- Bi2Te2S, 2D slab, +2% biaxial strain in its plane: GGA-PBE effective mass of electrons 0.09 m0
- AlTaO4 (C2/m), -2.25% uniaxial strain along [010]: r²SCAN computed smallest direct gap 4.964 eV
- ordered K0.5Na0.5TaO3 (P4/mmm): SevenNet-l3i5 (machine-learned potential) bulk modulus K 189 GPa
- Ba3Sn2O7 (I4/mmm): r²SCAN enthalpy of formation -2.59 eV per atom
- Co12Ni8B6Sb3 (Fm-3m): GGA-PBE unit cell dimension a 10.66 Å
- BaSnO2S (Pm), on the lattice of BaTiO2S: GGA-PBE mean distance to the closest neighbouring atom 2.228 Å, average distance from the Sn site to its 3 nearest neighbors 2.019 Å
- IrCo2Cu2Al10 (P4mm), +3% biaxial strain in the (001) plane: GGA-PBEsol (remark: doubtful) mean in-plane stress σ_∥ (positive = tensile) 5.669 GPa
- WSSe (Cm), -0.8% biaxial strain in the (100) plane: DFT-LDA computed band gap E_g 0.79 eV; vs measured: WSSe (P3m1): optical gap 1.89 eV (film, 1 layer, 4 K, reflectance contrast and photoluminescence)
- ordered In0.5Ga0.5Se (R3m), +1% biaxial strain in the (0001) plane: PET-MAD-S 1.6+D3(BJ) (machine-learned potential) lowest optical phonon frequency at Γ (imaginary shown as negative) 45.50 cm⁻¹
- SnZrF6, sheet, +0.5% biaxial strain in its plane: GGA-PBEsol computed band gap E_g 4.97 eV
- CdSiO3 (cadmium metasilicate) (R32): WC effective mass of electrons 0.25 m0
- LaP3O9 (lanthanum metaphosphate) (C2221): PBE0@PBE computed band gap E_g 8.38 eV
- ordered In0.2Ga0.8Sb (R3m): r²SCAN (remark: doubtful: it includes the strain energy of another functional's geometry) enthalpy of formation -0.21 eV per atom
- PdInAl (F-43m): SCAN volume per atom 19.2 Å³/atom
- MoTiSe3Te (P21/m): rev-vdW-DF2 mass per unit volume 6.371 g/cm³, mean distance to the closest neighbouring atom 2.583 Å, unit cell dimension a 6.205 Å, b-axis lattice constant 3.446 Å, lattice parameter c 12.39 Å, conventional-cell β 90.13 °
- PbSrTi2O6 (P4/mmm), at 5 GPa: revTPSS (remark: doubtful) effective mass of electrons 0.60 m0
- Na5YSe2S2 (P21): HSE06@PBE computed band gap E_g 3.49 eV
- Co5Cu (P-62m), +3.6% uniaxial strain along [1-100], other dimensions held: PET-OMat-S (machine-learned potential) elastic strain energy 11.70 meV atom⁻¹, uniaxial stress (tension positive) 8.930 GPa
- In4GaBN6 (Cm): GFN1-xTB (tight binding) lowest optical phonon frequency at Γ (imaginary shown as negative) 83.78 cm⁻¹
- Sr2RuNbO6 (P4/mmm), +1% biaxial strain in the (001) plane: GGA-PBE DOS within ~0.2 eV of E_F 0.251 states/eV per atom, largest local magnetic moment (spin contribution) 0.906 μB, elastic strain energy 2.766 meV atom⁻¹, mean in-plane stress σ_∥ (positive = tensile) 3.684 GPa
- TiMoCN (R3m): GGA-PBEsol enthalpy of formation -0.87 eV per atom
- HfGe2Si3N8 (C2): rSCAN volume per atom 10.9 Å³/atom
- TiMoN2 (P63/mmc), -1% biaxial strain in the (0001) plane: PET-OMAD-S (machine-learned potential) volume per atom 9.4 Å³/atom
- 2H-zinc selenide: MACE-MPA-0 (machine-learned potential) enthalpy of formation -0.73 eV per atom; vs measured: ZnSe (F-43m): formation enthalpy -163 kJ/mol, or -0.846 eV/atom
- Mg5ZnTe6 (P31m): PET-OMAD-S (machine-learned potential) lowest optical phonon frequency at Γ (imaginary shown as negative) 35.62 cm⁻¹
- GaBPAs (P3m1): DFT-LDA DOS within ~0.2 eV of E_F 0.124 states/eV per atom
- MgCd2ZnS4 (P3m1): HSE06@PBE computed band gap E_g 2.64 eV
- SnSi3O8 (C2): SevenNet-l3i5 (machine-learned potential) (remark: without LO-TO splitting) maximum zone-center phonon frequency (no LO-TO splitting) 1152 cm⁻¹
- CdAl2S4 (I-4): PET-MAD-S 1.6 (machine-learned potential) enthalpy of formation -1.19 eV per atom
- ThCo2Sn2 (P4/nmm), spins alternating (100) planes: GGA-PBEsol net magnetization 0.00 Bohr magnetons per atom
- ordered K0.5Na0.5CrSe2 (C2/m), spins ferromagnetic: vdW-DF-cx (remark: doubtful) hole eff. mass (directional harmonic avg.) 2.473 m0
- spinel MnCr2S4 (Fd-3m): HSEsol (remark: not the ground state) largest local magnetic moment (spin contribution) 4.414 μB; vs measured: ordered moment 4.7 μB (powder, for Mn, 4.2 K, neutron diffraction)